First-principles data

In2Al3P2As3 (R3m) | r2SCAN+D4 | hole mass (harmonic mean over directions): 0.275 m_e
CsI (Fm-3m) | PBEsol | static dielectric constant: 5.5 [experiment: CsI (Pm-3m): static permittivity 6.32 (4.2 K)]
L12 PtFe3, (001) in-plane biaxial strain of +1.2% | WC | magnetic moment: 2.11 μB/atom [experiment: unstrained Fe0.75Pt0.25 (Pm-3m): saturation moment per atom 2.15 μB]
tetragonal Al2YLaO6 (P4/mmm) | MACE-MPA-0 (machine-learned potential) | lowest optical phonon at the zone centre (negative if imaginary): -62.89 cm⁻¹
trigonal Sn7Si5 (P3m1), (0001) in-plane biaxial strain of -1% | revPBE | density of states within about 0.4 eV of the Fermi level: 0.127 states/eV per atom
tetragonal Al3Cu2Ni (P4/mmm) | PBEsol | formation energy: -0.37 eV/atom
tetragonal CdO (P42/mnm) | PBE | elastic constant C44: 15.68 GPa
rhombohedral Cu3ScSe3 (R-3), (0001) in-plane biaxial strain of -1.5% | PBE0 | calculated smallest direct gap: 2.342 eV
LiHS (Ama2), +6.75% shear strain between [001] and [010] | GW (G0W0@PBE) | calculated smallest direct gap: 5.776 eV
orthorhombic In4Au (Ccce), (010) in-plane biaxial strain of -1% | r2SCAN (remark: doubtful) | energy relative to the unstrained cell: 0.922 meV/atom
w-AlN | revPBE | calculated band gap: 4.20 eV [experiment: band gap 6.2 eV (2H, 300 K)]
rhombohedral Sr2OTe (R-3m) | PBE | lattice constant a: 4.153 Å | lattice constant c: 21.33 Å | density: 4.986 g/cm³ | mean distance to the nearest neighbour: 2.889 Å
monoclinic TiSi2O6 (C2) | rigid-ion Morse (force field) | volume: 14.4 Å³/atom
hexagonal WTiN2 (P-6m2), (0001) in-plane biaxial strain of +1% | PBEsol (remark: doubtful: the average over energy may be far from the value at the Fermi level itself, and can even change the other way) | density of states within about 0.2 eV of the Fermi level: 0.487 states/eV per atom
monoclinic MoTi4W3Si8 (Pm), +1.6% (010) biaxial strain, out-of-plane dimension fixed | LAK | density of states within about 0.4 eV of the Fermi level: 0.587 states/eV per atom
orthorhombic GaInCdTe4 (P222) | PBEsol | formation energy: -0.31 eV/atom
SiO2 (C2/c), -1.6% biaxial strain in the (010) plane | PBE | energy relative to the unstrained cell: 2.525 meV/atom | mean in-plane stress, positive in tension: -1.392 GPa
orthorhombic Ti2ZrHfS8 (Cmm2), (001) in-plane biaxial strain of +2% | MACE-MPA-0 (machine-learned potential) | volume: 21.9 Å³/atom
tetragonal Mo2W (I4/mmm) | r2SCAN | density of states within about 0.2 eV of the Fermi level: 0.507 states/eV per atom | mean Fermi velocity: 7.657 10⁵ m/s
hexagonal AlCo (P-6m2) | r2SCAN | density of states within about 0.2 eV of the Fermi level: 0.483 states/eV per atom | mean Fermi velocity: 5.263 10⁵ m/s | spin polarisation near the Fermi level: -42.69 % | largest spin moment on one atom: 1.062 μB
ZnSnPAs (Pmm2), +1% uniaxial strain along [010] | rev-vdW-DF2 | energy relative to the unstrained cell: 0.754 meV/atom | uniaxial stress, positive in tension: 0.890 GPa
rock-salt TiN | PBE | elastic constant C44: 159.9 GPa | Poisson's ratio (Hill average): 0.230 | longitudinal speed of sound in a polycrystal: 9.871 km/s | transverse speed of sound in a polycrystal: 5.848 km/s | elastic Debye temperature: 907.7 K [experiment: C44 163 GPa (cubic), Poisson's ratio 0.22, longitudinal speed of sound 9.4 km/s (Brillouin scattering), transverse speed of sound 5.72 km/s (Brillouin scattering), Debye temperature 650 K]
tetragonal SnTiHfSiO8 (I-4m2), at a pressure of 12 GPa | r2SCAN | electron effective mass: 2.30 m_e
tetragonal TiSiO4 (I41md) | PBEsol | hole mass (harmonic mean over directions): 1.539 m_e